DFT results

## monoclinic TiGeSi(001) surface (C2/c), 4.3 Å thick layer
GGA-PBEsol results
near-Fermi-level density of states (DOS, window half-width ≈ 0.2 eV): 0.772 states/eV per atom

## monoclinic Ir4ZnAlB4(110) surface (C2/m), 11.3 Å thick layer
r²SCAN results
near-Fermi-level density of states (DOS, window half-width ≈ 0.2 eV): 0.444 states/eV per atom

## cubic K3RbCd4Cl12 (Im-3m)
MACE-MPA-0 (machine-learned potential) results
highest Gamma-point phonon wavenumber of the calculated cell: 269.5 cm-1

## monoclinic ordered Hf0.5Zr0.5S2 (P2_1/m), atomically thin sheet, 1-layer
PBE+D3(BJ) results
directional harmonic mean hole mass ⟨1/mh*⟩⁻¹: 0.255 m_0

## tetragonal Ti2HfCN2 (I4/mmm)
LDA results
near-Fermi-level density of states (DOS, window half-width ≈ 0.2 eV): 0.383 states/eV per atom

## cubic Mg3SbAsP4 (P-43m)
GGA-PBEsol results
remark: doubtful: the cell and its end members may not have kept one structure
ΔE_mix vs. P-43m Mg3Sb2P4 and P-43m Mg3As2P4: -37.56 meV/atom

## zinc-blende CuCl (F-43m)
PET-MAD-S 1.6 (machine-learned potential) results
atomic volume: 19 Å³ per atom
measured: volume 19.90 Å³/atom (diffraction)

## tetragonal WTaO4 (P-42_1m), neutral O vacancy defect (next to 2 Ta and 1 W), 24-atom simulation cell
GGA-PBE results
remark: doubtful: the cell isn't fully relaxed
near-Fermi-level density of states (DOS, window half-width ≈ 0.4 eV): 0.383 states/eV per atom

## Sr2RuNbO6 (I4/m), neutral O vacancy (6-fold site), 30-atom cell
GGA-PBEsol results
near-Fermi-level density of states (DOS, window half-width ≈ 0.4 eV): 0.317 states/eV per atom
spin polarisation of the electronic states near the Fermi level: -57.10 %
total spin magnetic moment of the cell: 2.986 μ_B
maximum local spin moment: 0.800 μ_B

## trigonal ZrNb3C2N2(11-20) surface (P3m1), 6.1 Å thick layer
GGA-PBEsol results
specific surface energy: 3.1 J/m2

## trigonal GaSb (P3m1), neutral Sb vacancy defect, in the antimony-rich limit, using a cell of 36 atoms
GGA-PBEsol results
remark: doubtful
defect formation energy: 2.6 eV

## monoclinic TiSn3S7Se (Cm)
PET-OMat-S+D3(BJ) (machine-learned potential) results
remark: without LO-TO splitting
highest phonon wavenumber at q = 0 (without LO–TO splitting): 340 cm-1

## monoclinic ordered Ge0.1Si0.9 (Cm), neutral Si vacancy defect (site 2 of 9), in the silicon-rich limit, using a cell of 30 atoms
r²SCAN results
defect formation energy: 4.1 eV

## β-Ga2O3(100) surface (C2/m), 11.9 Å thick layer
HSE06@PBE results
calculated minimum direct band gap: 3.950 eV
measured: bulk Ga2O3 (β, C2/m): smallest direct gap 4.9 eV (ARPES)

## altaite (PbTe), (001)-oriented surface, 6.6 Å thick layer
HSE06@PBE results
calculated minimum direct band gap: 1.684 eV
measured: bulk PbTe (rocksalt, Fm-3m): smallest direct gap 0.32 eV (300 K)

## MgCd2Zn2Te5 (R3m), (11-20) surface, 6.7 Å film
HSE results
calculated minimum direct band gap: 2.579 eV

## trigonal Sn2GeSeTe2 (P3m1), neutral O interstitial, relative to the pure elements, supercell of 24 atoms
r2SCAN+rVV10 results
remark: doubtful: it includes the strain energy of another functional's geometry
defect formation energy: -0.9 eV

## monoclinic Hf4Zr4SiCN6 (P2/m)
GGA-PBE results
crystallographic density Dx: 9.673 g cm⁻³
mean nearest-neighbour distance: 2.293 Å
a-axis lattice constant: 5.763 Å
length of lattice vector b: 3.288 Å
unit-cell edge length c: 11.07 Å
interaxial angle β in the conventional cell: 100.2 degrees

## cubic Na3AgIn2 (Fd-3m)
rev-vdW-DF2 results
remark: doubtful: it includes the strain energy of another functional's geometry
formation energy per atom: -0.1 eV/atom

## Pt2Ni6GeSi3 (Pm), neutral Ni vacancy (site 1 of 6), 24-atom cell
r²SCAN results
remark: doubtful: the average over energy may be far from the value at the Fermi level itself, and can even change the other way
near-Fermi-level density of states (DOS, window half-width ≈ 0.4 eV): 0.362 states/eV per atom

## monoclinic WMo3Pt2Ag2 (Pm)
GGA-PBEsol results
a-axis lattice constant: 5.571 Å
length of lattice vector b: 4.503 Å
unit-cell edge length c: 5.590 Å
interaxial angle β in the conventional cell: 118.5 degrees

## orthorhombic Ti2SO(010) surface (Imm2), 12.2 Å thick layer
GGA-PBE results
workfunction: 3.6 eV

## hexagonal WS2 (P6_3/mmc), atomically thin sheet, 1-layer
optB88-vdW results
remark: doubtful
directional harmonic mean hole mass ⟨1/mh*⟩⁻¹: 0.424 m_0

## MgZnTi2O6 (R3)
SevenNet-0 (machine-learned potential) results
formation energy per atom: -2.7 eV/atom

## AuSb2 (Pa-3), Si substituting for Sb, 1 in 16
PET-OMat-S (machine-learned potential) results
substitutional energy: 0.4 eV

## monoclinic Zr5C2N3(100) surface (C2/m), 14.6 Å thick layer
GGA-PBE results
remark: doubtful: it includes the strain energy of another functional's geometry
specific surface energy: 1.8 J/m2

## monoclinic TiSn3S4TeSe3 (Cm)
r²SCAN results
crystallographic density Dx: 4.857 g cm⁻³
mean nearest-neighbour distance: 2.579 Å
a-axis lattice constant: 12.61 Å
length of lattice vector b: 7.879 Å
unit-cell edge length c: 7.348 Å
interaxial angle β in the conventional cell: 122.9 degrees

## BiSbSeTe2 (P2/m), sheet, 2 layers
HSE results
calculated Eg: 0.7 eV

## SrTiO3 (P4mm)
GGA-PBE results
average ε∞: 5.998
orientationally averaged refractive index in the long-wavelength limit: 2.449
measured: SrTiO3 (Pm-3m): electronic permittivity 5.8 (powder, infrared reflectivity fit); SrTiO3 (cubic, Pm-3m): refractive index 2.41 (298 K)

## trigonal Ta2ZnS4 (P-3m1)
r2SCAN+rVV10 results
remark: doubtful
near-Fermi-level density of states (DOS, window half-width ≈ 0.2 eV): 0.117 states/eV per atom

## TiGeSb (P4/nmm), (100) surface, 7.4 Å film
GGA-PBE results
remark: doubtful: it includes the strain energy of another functional's geometry
specific surface energy: 1.2 J/m2

## Sb2SeTe2 (Cm), sheet, 1 layer
rev-vdW-DF2 results
formation energy per atom: -0.1 eV/atom